Computed values

| formula | space group | system | experimental value | functional | result |
|---|---|---|---|---|---|
| KTi₃TaO₉ | Pmn2₁ | - | - | HSE06 | computed smallest direct gap 4.68 eV; computed E$_g$ (with SOC) 4.49 eV |
| Li$_2$GeTeO$_6$ | No. 146 | - | band gap 4.65 eV (powder, diffuse reflectance) | HSE06 | computed smallest direct gap 5.62 eV; crystal density 4.92 g/cc; signed distance to the hull of all other phases (positive above) -21 meV atom⁻¹ |
| LuCdInSe₃ | Cmcm | - | - | r2SCAN+rVV10 | computed band-gap energy 1.65 eV |
| lithium fluoroborate | No. 63 | - | LiBF4 (orthorhombic): density 1.967 g/cm³ | r2SCAN | crystal density 2.53 g/cc; signed distance to the hull of all other phases (positive above) 8 meV atom⁻¹; crystal binding energy relative to isolated atoms 5.05 eV per atom |
| scandium oxyiodide | No. 59 | - | - | r2SCAN+rVV10 | total magnetic moment per atom 0.00 μ_B/atom |
| zirconium tin oxide ZrSnO$_3$ | No. 160 | - | - | r2SCAN+rVV10 | volume per atom 14.5 Å3/atom |
| HfBeB | P63/mmc | - | - | r2SCAN | volume per atom 11.2 Å3/atom |
| In2O2ICl | Pmm2 | - | - | r2SCAN+rVV10 | crystal density 5.39 g/cc; signed distance to the hull of all other phases (positive above) 30 meV atom⁻¹; crystal binding energy relative to isolated atoms 3.79 eV per atom |
| LiSr2Sn3 | Cmcm | - | - | r2SCAN+rVV10 | total magnetic moment per atom 0.00 μ_B/atom |
| hafnium aluminum nitride Hf$_3$AlN | No. 63 | - | - | r2SCAN+rVV10 | E$_{form}$ -1.08 eV per atom |
| MoO$_3$·2H$_2$O | No. 1 | - | MoO3(H2O)2 (P21/c): formation enthalpy -1360 kJ/mol | r2SCAN+rVV10 | E$_{form}$ -1.46 eV per atom |
| calcium cobalt germanide CaCoGe$_2$ | No. 63 | - | - | PBEsol | ω$_{ln}$ 11.4 meV; clean-limit London penetration depth 57 nm; intrinsic coherence length ξ$_0$ 161 nm; relative spread of the superconducting gap Δ$_k$ across the Fermi surface 61 %; λ × mean-squared phonon energy 153 meV² |
| BaZn2Si2 | I4/mmm | - | - | r2SCAN | plasma energy ħω_p (r2SCAN) 3.90 eV; r2SCAN resistivity of a square wire of width 8 nm at 300 K 53.0 micro-ohm cm; ρ$_{ph}$(77 K) from Ziman's formula with r2SCAN 3.37 micro-ohm cm; r2SCAN phonon-limited TCR at 300 K 0.37 % per K; Drude mean free time of electrons at 300 K from the r2SCAN functional 13.8 fs; ρ$_{max}$/ρ$_{min}$ over crystal directions in r2SCAN 1.59 |
| strontium fluorotitanate | No. 148 | - | - | r2SCAN | crystal density 4.09 g/cc; crystal binding energy relative to isolated atoms 5.40 eV per atom |
| Na3Sb(AsF6)2F6 | P-3 | - | - | r2SCAN | optical dielectric constant 1.85; frequency of the softest optical mode at the Brillouin-zone center 46 cm-1; max. Gamma-point phonon frequency (incl. LO/TO splitting) 742 cm-1 |
| Cs$_2$Zn(N$_3$)$_4$ | No. 121 | - | - | r2SCAN | total magnetic moment per atom 0.00 μ_B/atom |
| Li$_2$TlBO$_3$ | No. 59 | - | - | r2SCAN | total magnetic moment per atom 0.00 μ_B/atom |
| Cs2Na2BeP2 | R-3m | gap: HSE06, wavelength: 589, thickness: 500 | - | r2SCAN with independent particles and HSE06's gap, at 589 nm | real refractive index (589 nm) 2.70; optical anisotropy Δn (589 nm) 0.492 |
| potassium iron selenide KFeSe$_2$ | No. 122 | - | - | r2SCAN | computed band-gap energy 0.94 eV |
| sodium bismuth selenide NaBiSe$_2$ | No. 166 | temperature: 300, doping: 20 | - | r2SCAN with spin-orbit coupling | conductivity effective mass at an electron concentration of 10²⁰ cm⁻³ and 300 K 0.36 m₀; doping-optimized n-type power factor at 300 K for a 10 fs scattering time 3.1 μW/(cm K²); (S²σ)_max for electron doping along the highest-PF axis (CRTA, τ = 10 fs, T = 300 K) 4.4 μW/(cm K²); p-type conductivity mass at 300 K and a doping level of 10²⁰ cm⁻³ 1.10 m₀; peak thermoelectric power factor (PF) for holes at 300 K with a constant relaxation time of 10 fs 51.1 μW/(cm K²); best-axis power factor S²σ at optimal hole doping at 300 K for a relaxation time of 10 fs 62.2 μW/(cm K²) |
| Rb$_2$NaBN$_2$ | No. 139 | - | - | HSE06 | computed band-gap energy 1.30 eV |
| antifluorite Rb2Te | Fm-3m | - | - | r2SCAN+rVV10 | max. Brillouin FOM (n⁷p²/ρv) 44.2 10⁻⁹ m² s/kg; pressure derivative of the average refractive index (dn/dP) 13.66 10⁻³ per GPa; largest stress-optical coefficient 10.8 per TPa; largest longitudinal-mode acousto-optic figure of merit 3.93 10⁻¹⁵ s³/kg |
| scandium copper beryllium phosphide ScCuBeP$_2$ | No. 156 | - | - | r2SCAN | E$_{form}$ -0.85 eV per atom |
| Th-In compound ThIn$_2$ | No. 191 | - | - | PBE | volume per atom 27.2 Å3/atom |